* RbSbO2 (space group C2/c), neutral interstitial Cu atom, supercell size: 32 atoms: hybrid DFT (HSE06) calculated largest gap near E_F 1.851 eV, calculated occupied-unoccupied gap 0.955 eV, M_tot per cell 1 μ_B, maximum spin magnetic moment on a single atom 0.061 μ_B
* Li2CoGeS4 (space group Pc), Al substituting for Co, 1 in 4: PBE0-1/3 (remark: doubtful) calculated largest gap near E_F 2.716 eV
* hexagonal germanium oxide, Mo at the Ge position, 1 of 9 replaced: HSEsol calculated largest gap near E_F 2.984 eV, calculated occupied-unoccupied gap 2.057 eV, M_tot per cell 2 μ_B, maximum spin magnetic moment on a single atom 1.623 μ_B; vs lab value: undoped GeO2 (hexagonal, quartz type, P3121): band gap 6.6 eV
* α-trizinc divanadate, Ir at the Zn position (site 2 of 2), 1 of 6 replaced: DD-r²SCANH calculated largest gap near E_F 1.516 eV, calculated occupied-unoccupied gap 0.000 eV, M_tot per cell 1 μ_B, maximum spin magnetic moment on a single atom 0.442 μ_B; vs lab value: undoped Zn3V2O8 (Cmce): band gap 2.96 eV (powder, UV-vis absorption edge with integrating sphere)
* Pb6SnS7 (space group Immm), neutral vacant Pb site (site 3 of 3), supercell size: 28 atoms: SCAN calculated largest gap near E_F 0.484 eV, calculated occupied-unoccupied gap 0.484 eV
* Bi2Se3O10 (space group C2/c), Br at the Se position (4-fold site), 1 of 6 replaced: PBEsol+D3(BJ) calculated largest gap near E_F 3.269 eV, calculated occupied-unoccupied gap 0.000 eV
* KAuC2 (space group P4/mmm): hybrid DFT (HSE06) calculated largest gap near E_F 2.863 eV, calculated occupied-unoccupied gap 2.863 eV
* Sc7CoBr12 (space group R-3), Se at the Br position (site 1 of 2), Se doping level: 8.33%: hybrid DFT (HSE06) (remark: doubtful) calculated largest gap near E_F 0.731 eV
* MgCd6SeTe6 (space group R3m): PBE0 calculated largest gap near E_F 2.240 eV, calculated occupied-unoccupied gap 2.240 eV
* Cs2BaThS4 (space group P2/m), neutral S-on-Th antisite, 32-atom cell: hybrid DFT (HSE06) calculated largest gap near E_F 1.693 eV, calculated occupied-unoccupied gap 1.693 eV
* ordered RbAgSe0.5Te0.5 (space group P-6m2): hybrid DFT (HSE06) calculated largest gap near E_F 0.749 eV, calculated occupied-unoccupied gap 0.749 eV
* KNa2AsI6 (space group R3), neutral vacant K site, supercell size: 40 atoms: vdW-DF-cx (remark: doubtful: the moment doesn't fit the electron count, so bands are partly filled on this k-mesh) calculated largest gap near E_F 2.447 eV, calculated occupied-unoccupied gap 0.000 eV
* Sn2As2Te5 (space group P-3m1), P substituting for As, 12.5% P: hybrid DFT (HSE06) calculated largest gap near E_F 0.254 eV, calculated occupied-unoccupied gap 0.254 eV
* ordered Mg0.5Zn0.5Ga2O4 (space group R3m), neutral Zn-on-Mg antisite, supercell size: 56 atoms: hybrid DFT (HSE06) calculated largest gap near E_F 3.707 eV, calculated occupied-unoccupied gap 3.707 eV; vs lab value: undoped Mg0.5Zn0.5Ga2O4 (alloy, spinel, Fd-3m): optical gap 4.75 eV (single crystal, pseudo-direct, optical absorption)
* Hg2OCl (space group P-1), Ga substituting for Hg (2-fold site), 1 in 16: hybrid DFT (HSE06) calculated largest gap near E_F 2.449 eV, calculated occupied-unoccupied gap 0.000 eV
* CaSn2S4 (space group Ama2): r²SCAN+SOC calculated largest gap near E_F 1.754 eV, calculated occupied-unoccupied gap 1.754 eV
* MgZn3Se3Te (space group P3m1): hybrid DFT (HSE06) calculated largest gap near E_F 1.512 eV, calculated occupied-unoccupied gap 1.512 eV
* ordered Rb0.5K0.5PbAs (space group P3m1), Ba at the Rb position, 1 of 4 replaced: DFT (PBEsol) calculated largest gap near E_F 0.498 eV, calculated occupied-unoccupied gap 0.000 eV
* monoclinic gallium sesquisulfide (space group Cc), Na at the Ga position (site 1 of 2), Na doping level: 6.25%: SCAN0 calculated largest gap near E_F 3.014 eV, calculated occupied-unoccupied gap 3.014 eV; vs lab value: undoped Ga2S3 (Cc): band gap 2.8 eV
* ordered Sc0.2In0.6Ga0.2N (space group R3m), neutral vacant N site (next to 1 Ga and 3 In), supercell size: 30 atoms: r²SCAN+D3(BJ) calculated largest gap near E_F 0.922 eV, calculated occupied-unoccupied gap 0.000 eV
* Ag2BiInS4 (space group Pmn21), Sn at the In position, 1 of 4 replaced: DD-RSH-CAM (remark: doubtful: the moment doesn't fit the electron count, so bands are partly filled on this k-mesh) calculated largest gap near E_F 0.990 eV, calculated occupied-unoccupied gap 0.000 eV, M_tot per cell 0.750 μ_B, maximum spin magnetic moment on a single atom 0.105 μ_B
* ordered PbS0.75Se0.25 (space group Pmm2): hybrid DFT (HSE06) calculated largest gap near E_F 0.908 eV, calculated occupied-unoccupied gap 0.908 eV
* scheelite-type lanthanum orthoarsenate, Ge at the As position, 1 of 4 replaced: hybrid DFT (HSE06) calculated largest gap near E_F 5.388 eV, calculated occupied-unoccupied gap 0.364 eV, M_tot per cell 1 μ_B, maximum spin magnetic moment on a single atom 0.240 μ_B
* ScAuOSe (space group P21): DFT (PBEsol) calculated largest gap near E_F 1.222 eV, calculated occupied-unoccupied gap 1.222 eV
* BaGe3Se4 (space group Pm), neutral Se vacancy (site 2 of 4), 32-atom cell: RS-DDH calculated largest gap near E_F 0.663 eV
* KLaSiSe4 (space group P21), neutral vacant Se site (site 2 of 4), supercell size: 28 atoms: hybrid DFT (HSE06) calculated largest gap near E_F 2.498 eV, calculated occupied-unoccupied gap 2.498 eV
* tetragonal calcium tungsten oxide, Cd at the Ca position, 1 of 8 replaced: WC calculated largest gap near E_F 3.719 eV, calculated occupied-unoccupied gap 3.719 eV
* chalcopyrite copper gallium selenide: PBE0 calculated largest gap near E_F 2.124 eV, calculated occupied-unoccupied gap 2.124 eV; vs lab value: band gap 1.68 eV (chalcopyrite)
* GaAl4BP6 (space group P1), Cd substituting for Al (site 2 of 4), 1 in 8: hybrid DFT (HSE06) calculated largest gap near E_F 1.386 eV, calculated occupied-unoccupied gap 0.000 eV
* GaAl6P4As3 (space group Imm2): DFT (PBEsol) calculated largest gap near E_F 1.022 eV, calculated occupied-unoccupied gap 1.022 eV
* Na3NbSe4 (space group I-43m): hybrid DFT (HSE06) calculated largest gap near E_F 2.042 eV, calculated occupied-unoccupied gap 2.042 eV
* ilmenite-type ZnTiO3 (space group R-3): WC calculated largest gap near E_F 3.119 eV, calculated occupied-unoccupied gap 3.119 eV; vs lab value: band gap 3.1 eV